AgIn2PSe2 (I-4m2)
functional: r2SCAN+rVV10
magnetic moment: 0.0 μB per atom

AlC3Nb4 MAX phase, fluorine dissolved at low concentration
functional: PBEsol
enthalpy of solution of F substituting for C: -2.45 eV
solution energy of F on the C site at saturation: 2.14 eV
volume change per F atom substituting for C: 4.3 Å^3

Zn2Te3O8 (C2/c), pH: 7
functional: a Pourbaix diagram (r2SCAN, with tabulated energies of ions and oxides)
energy above the Pourbaix hull at pH = 7 and E = 1.23 V: 0.17 eV/atom
proportion of atoms other than O and H forming aqueous or gaseous species at 1.23 V and pH 7: 47 %
Pilling–Bedworth ratio for the O-containing solids formed at pH 7 and 1.23 V: 0.4

La2NiOsO6 (P21/c)
functional: r²SCAN
formation enthalpy: -2.5 eV/atom